1. potassium lithium telluride (KLiTe) (P4/nmm), -2% (001) biaxial strain: PBE cell length a 4.747 angstrom, lattice constant c 7.906 angstrom, calculated density 3.237 g/cm³, average nearest-neighbour interatomic distance 3.079 angstrom, shortest K nearest-neighbour distance 3.531 angstrom, longest K–X distance (X = first-shell neighbor) 3.645 angstrom; vs measured: unstrained KLiTe (P4/nmm): a = 4.839, c = 7.717 Å (diffraction)
2. BiSeBr (Pnma), uniaxially strained by +1.6% along [100]: LDA V/N 28.4 Å³ per atom
3. lithium magnesium manganese oxide (LiMg2Mn3O8) (R3m), under 15 GPa: PBEsol cell length a 5.584 angstrom, lattice constant c 14.07 angstrom, calculated density 4.567 g/cm³, average nearest-neighbour interatomic distance 1.875 angstrom, shortest Mn nearest-neighbour distance 1.867 angstrom, longest Mn–X distance (X = first-shell neighbor) 1.920 angstrom
4. strontium manganese arsenide (SrMn2As2) (P-3m1), magnetic ordering: ferromagnetic: HSE03 magnetic moment 1.77 Bohr magnetons per atom
5. B4 MgO, uniaxially strained by +0.8% along [0001]: PBE V/N 12.6 Å³ per atom; vs measured: unstrained MgO (Fm-3m): volume 9.34 Å³/atom (300 K, diffraction)
6. InAl2As3 (P3m1): PBEsol K_0 66 GPa
7. LuAlS3 (C2/m): RPBE (remark: doubtful: it includes the strain energy of another functional's geometry) ΔH_f -1.42 eV per atom
8. IrNiGeSi (Pm): LDA (remark: doubtful: it includes the strain energy of another functional's geometry) ΔH_f -0.49 eV per atom
9. CuPt-ordered InGaAs2 (R3m), -1.5% biaxial strain in the (0001) plane, other dimensions held: PBE average nearest-neighbour interatomic distance 2.518 angstrom, shortest In nearest-neighbour distance 2.603 angstrom, longest In–X distance (X = first-shell neighbor) 2.660 angstrom
10. In (I4/mmm), +3.6% (001) biaxial strain: PBE+D3(BJ) DOS within ~0.2 eV of E_F 0.484 states/eV per atom, ⟨v_F⟩ 14.31 10⁵ m/s, mean in-plane stress σ_∥ (positive = tensile) 0.645 GPa
11. CdSnSi2O7 (C2), +0.75% biaxial strain in the (001) plane: MACE-MPA-0 (machine-learned potential) strain energy 0.852 meV per atom, mean in-plane stress σ_∥ (positive = tensile) 1.471 GPa
12. yttrium hafnium zirconium oxide (Y2HfZrO7) (Cm): LAK effective mass of electrons 0.49 mₑ
13. GeSi4 (R3m): GFN1-xTB (tight binding) V/N 22.4 Å³ per atom
14. SnSi7 (Amm2), -2% biaxial strain in the (001) plane: CHGNet 0.3.0 (machine-learned potential) strain energy 3.211 meV per atom, mean in-plane stress σ_∥ (positive = tensile) -1.139 GPa
15. TaNb3CN3 (Pmm2), uniaxially strained by -0.5% along [001]: PBEsol cell length a 2.855 angstrom, lattice constant b 2.965 angstrom, lattice constant c 10.17 angstrom, calculated density 9.912 g/cm³, average nearest-neighbour interatomic distance 2.207 angstrom, shortest N nearest-neighbour distance 2.195 angstrom
16. iron cobalt indium antimonide (Fe2Co4InSb) (R-3m): PBE softest optical mode frequency at q = 0 (negative if unstable) 78.37 cm-1